## Tl4Si2Te5Se (P-1)
Boltzmann equation in r2SCAN+rVV10 results
share of the lattice thermal conductivity that is tunnelling between modes at 300 K by the Boltzmann equation in r2SCAN: 48.00 %
ratio of the best direction's lattice thermal conductivity to the worst's at 300 K by the Boltzmann equation in r2SCAN: 1.42
lattice thermal conductivity in its worst direction at 300 K by the Boltzmann equation in r2SCAN: 0.20 W/(m K)
mean width of the phonons, as a share of their frequency, at 300 K by the Boltzmann equation in r2SCAN: 6.60 %
mean lattice thermal conductivity at 300 K by the Boltzmann equation in r2SCAN: 0.24 W/(m K)

## Cd3In2Se6 (P-3m1)
r2SCAN+rVV10 results
calculated band gap: 0.00 eV

## NiIr2S4 (Fd-3m)
DFT-r2SCAN results
largest atomic moment: 0.89 μB
magnetisation: 0.00 T
size of the spin polarisation at Fermi level: 0.00 %
lead of parallel spins over the best other order: -39 meV per magnetic atom

## Sc15Ti16N32 (P-4m2)
DFT-r2SCAN results
volume: 10.4 Å³ per atom

## Fe7Ni3 (C2/m)
DFT-r2SCAN results
density: 8.17 g/cm³
energy above competing phases: 39 meV/atom
cohesive energy: 4.70 eV/atom
states at Fermi level: 0.68 per eV per atom

## BaSrMgMoO6 (F-43m), gap: HSE06, wavelength: 248, period: 100, width: 30, height: 150
Meep, on PBEsol with the gap of HSE06 results
wire-grid extinction ratio at 248 nm: 39.4 dB
wire-grid transmittance at 248 nm: 43 %

## PbReO4F (P-1), window: 120 400
r2SCAN+rVV10 results
strongest Raman line between 120 and 400 cm⁻¹: 342 cm⁻¹
scattering efficiency of the strongest Raman line between 120 and 400 cm⁻¹: 85.4 10⁻⁹ per cm and steradian
scattering efficiency of all the Raman lines between 120 and 400 cm⁻¹, longitudinal ones aside: 535.3 10⁻⁹ per cm and steradian
share of the strongest Raman line between 120 and 400 cm⁻¹ in the spectrum's area: 5 %
highest vibration at Γ, without the longitudinal shift: 1014 cm⁻¹

## Li2CuVS4 (P-42m), temperature: 300
DFT-HSE06 results
lattice thermal conductivity along c at 300 K by the Boltzmann equation in HSE06: 10.10 W/(m K)

## BiCuOSe (bismuth copper oxyselenide) (P4/nmm)
DFT-HSE06 results
calculated least direct gap: 1.23 eV

## InAl2Sb3 (P3m1)
DFT-HSE06 results
calculated band gap: 1.43 eV

## Cs2BaGeCl6 (Cm)
DFT-r2SCAN results
magnetic moment: 0.00 μB per atom

## HBr (hydrogen bromide) (Pnma), (110) surface plane
r2SCAN+D4 results
surface energy: 0.09 J/m²

## Rb4PbTiO6 (C2/m)
r2SCAN+U results
volume: 19.0 Å³ per atom

## LiIn2PTe2 (I-4m2)
r2SCAN+rVV10 results
bulk modulus: 38 GPa

## boron oxide-II
r2SCAN, at 300 K with vibrations results
volume at 300 K with vibrations by r2SCAN: 7.56 Å³ per atom
experiment: B2O3 (P3121): volume = 9.05 Å³/atom (diffraction)

## Na3W2O7 (P21/c)
r2SCAN+rVV10 results
magnetic moment: 0.00 μB per atom